Simulation summary

compound, space group, system, method, remark, calculated electronic band gap [eV], experiment
BiLiO6Ti2, No. 25, +1.2% uniaxial strain along [100], rSCAN, -, 3.09, -
AsNa3, No. 225, "-1.5% uniaxial strain along [110], other dimensions held", GW (G0W0 from PBE), -, 0.76, -
LaFe2Si2, I4/mmm, on the lattice of LaRu2Si2, DFT (PBE), -, 0.00, -
2H-AsGa, -, -, PBE0@PBE, -, 1.92, AsGa (phase not stated): band gap 1.43 eV (near room temperature)
orthorhombic perovskite BaO3Ti, -, -0.75% biaxial strain in the (010) plane, HSE06 hybrid DFT, -, 3.42, "unstrained BaO3Ti (tetragonal, P4mm): band gap 3.3 eV"
Te2SeO9, P-3m1, at 4 GPa, DFT (PBE), -, 0.00, -
Hf2SnO6, Immm, -, HSE06 hybrid DFT, -, 3.53, -
BrRb, No. 221, -1% biaxial strain in the (001) plane, r2SCAN meta-GGA, -, 5.18, unstrained BrRb (Fm-3m): band gap 7.2 eV
O4TaY, No. 4, +2% biaxial strain in the (001) plane, HSE06@PBE, -, 4.92, unstrained O4TaY (phase not stated): optical gap 5.1 eV (absorbance spectrum)
As2FeMnO6, No. 8, -0.5% biaxial strain in the (001) plane, DFT (PBE), -, 0.00, -
matlockite (PbFCl), P4/nmm, at 4 GPa, r2SCAN meta-GGA, -, 3.93, "PbFCl (P4/nmm) at ambient pressure: optical gap 4.59 eV (single crystal, transmission edge)"
As2Ga2InSb, No. 156, -, HSE06 hybrid DFT, -, 0.00, -
Rb2PbGeO4, C2, -, r2SCAN meta-GGA, -, 2.99, -
galena (PbS), No. 225, -, PW91, -, 0.43, "band gap 0.42 eV (NaCl type, 300 K, direct)"
PtS4Zr, No. 10, -, HSE06@PBE, "doubtful: the step to a band edge, which was taken from another method's bands, may not hold here", 1.23, -
GaSe, -, two-dimensional crystal, HSE06@PBE, -, 3.01, -
Co2Mn, No. 227, -, DFT-LDA, -, 0.00, -
AlAsGaSb, No. 160, -3% biaxial strain in the (0001) plane, DFT (PBEsol), doubtful: the gap is so narrow that the bands may be crossed or inverted, 0.05, -
LaO3Sc, No. 10, -, DFT (PBEsol), -, 2.79, LaO3Sc (Pnma): band gap 6.0 eV (onset of optical conductivity)
HfS3SeZr, No. 156, -, HSE06@PBE, -, 1.25, -
Ba4MgZnAs4, I222, -0.75% biaxial strain in the (001) plane, HSE06@PBE, "doubtful: the step to a band edge, which was taken from another method's bands, may not hold here", 1.35, -
La3Sn, No. 221, -, DFT-LDA, -, 0.00, -
BrCl2Rb3, No. 187, +2.4% uniaxial strain along [0001], HSE06@PBE, -, 5.24, -
AgCu3O2, No. 166, -, PBE0, -, 2.52, -